evGW@r2SCAN gives In₂HfSiO₇ in Cm (-0.8% uniaxial strain parallel to [001]) a calculated smallest direct gap of 5.503 eV. GW (G0W0@HSE06) predicts that LiIn₅S₄Se₄ in P4̄2m (+2% uniaxial strain parallel to [110]) has a calculated smallest direct gap of 2.428 eV. OFR2 predicts that Ba₂Al₃GaO₈ in P3 has a calculated smallest direct gap of 3.954 eV. DFT-HSE06 gives Hf₂Ni₂AlAs in I4̄2d a calculated smallest direct gap of 0.753 eV. DFT-PBEsol predicts that kyanite (Al₂SiO₅) (+3% uniaxial strain parallel to [010]) has a calculated smallest direct gap of 5.432 eV. Experiment gives unstrained Al2SiO5 (kyanite, P-1) a band gap of 9.4 eV (300 K, normal-incidence specular reflectance). SCAN+rVV10 gives C6Cl6 in P21/c a calculated smallest direct gap of 3.712 eV. DFT-HSE06 predicts that PbCd₂STe₂ in Imm2 (+1.5% biaxial strain parallel to (001), zero out-of-plane strain) has a calculated smallest direct gap of 1.865 eV, an energy relative to the unstrained cell of 3.421 meV/atom and a mean in-plane stress, positive in tension of 1.156 GPa. DFT-r2SCAN gives CsSnF₃ in R3c (fixed CsPbF₃ cell) a calculated smallest direct gap of 3.787 eV. rev-vdW-DF2 gives Sn₂As₂Te₅ in P3̄m1 a calculated smallest direct gap of 0.164 eV. r2SCANh gives LaAsO₄ in I4₁/a a calculated smallest direct gap of 6.097 eV. DFT-PBEsol predicts that CaCdZn2O4 in P3m1 has a calculated smallest direct gap of 0.822 eV. SCAN0 predicts that Ag₂GeTe₃ in Cmc2₁ (biaxial ε∥ = -3%, (100) plane) has a calculated smallest direct gap of 1.478 eV. r2SCANh predicts that In₃Sb₂As in I4̄m2 has a calculated smallest direct gap of 0.241 eV. DD-RSH-CAM gives BaCrO4 in I41/a (-1.5% uniaxial strain along [100]) a calculated smallest direct gap of 5.614 eV. In the lab, unstrained BaCrO4 (Pnma) shows a band gap of 2.63 eV. DFT (LDA) predicts that demicheleite-(Br) (BiSBr) in Pnma has a calculated smallest direct gap of 1.827 eV. In experiments on BiSBr (Pnma), the smallest direct gap is 2.03 eV (film, photothermal deflection spectroscopy). r2SCANh gives Sc₄C₃ in I4̄3d (biaxial ε∥ = -0.8%, (110) plane) a calculated smallest direct gap of 1.010 eV.